cobalt monosilicide in Immm, +1.12% shear deformation between [010] and [001]; HISS; theoretical band gap 0.00 eV
Li₃BrICl in Cc, (100) in-plane biaxial strain of +0.75%; HSE06; theoretical smallest direct gap 5.474 eV
Al₃GaNb₂ in R3̄m, P = 9 GPa; r2SCAN; lowest optical phonon at the zone centre (negative if imaginary) 116.9 cm⁻¹
Ga₄B₂As₃Sb₃ in P3m1, (0001) in-plane biaxial strain of +1.5%; r2SCAN; energy relative to the unstrained cell 4.382 meV/atom; mean in-plane stress, positive in tension 2.023 GPa
Sn₂Ga₂SrBa in P4mm; r2SCAN; density of states within about 0.2 eV of the Fermi level 0.550 states/eV per atom; Drude plasma energy (mean over directions) 4.348 eV; Drude plasma energy (in the basal plane) 5.192 eV; Drude plasma energy (along c) 1.677 eV; resistivity times mean free path, ρλ (mean over directions) 20.76 10⁻¹⁶ Ω m²; resistivity times mean free path, ρλ (in the basal plane) 15.47 10⁻¹⁶ Ω m²
L12 Rh₃Ti, -3% uniaxial deformation along [111]; HSE06; volume 13.5 Å³/atom [lab value: unstrained Rh3Ti (Pm-3m): volume = 13.96 Å³/atom (diffraction)]
CaFr₂H₄ in I4/mmm; r²SCAN+SOC; formation energy -0.41 eV/atom
MgLiNaSe₂ in I4̄m2; HSE06; volume 23.2 Å³/atom
CuGa3P2S2 in P-4m2; PBEsol (remark: doubtful); static dielectric constant 12.3
CaZrCo2 in P4/mmm; PET-OMat-S (machine-learned potential); volume 17.7 Å³/atom
CaBa in P3̄m1; HSE06; formation energy 0.06 eV/atom
Au₄Sr₃BaSb₄ in C2/m; r²SCAN+SOC (remark: doubtful: it includes the strain energy of another functional's geometry); formation energy -1.03 eV/atom